Static dielectric constant, by material and method

Aurivillius-phase CaBi4Ti4O15 (Cmc21). Calculations give 67.8 with HSE. Experiment gives 143 (at 1 kHz) and 139 (bismuth layer-structured, m=4, ceramic, 298 K).

T′-Sm2CuO4. Calculations give 16.6 with r2SCAN and HSE06. Measurements give 19.5 (single crystal, in the basal plane, 300 K, infrared reflectance).

monoclinic Ba2MgSi2O7. Calculations give 8.84 with r²SCAN. In the lab it is 8 (polycrystal, microwave dielectric measurement).

1T-SnSe2. Calculations give 16.6 with r2SCAN and r2SCAN+rVV10. Experiment gives 23.2 (in the basal plane, infrared reflectivity) and 10 (along c, infrared reflectivity).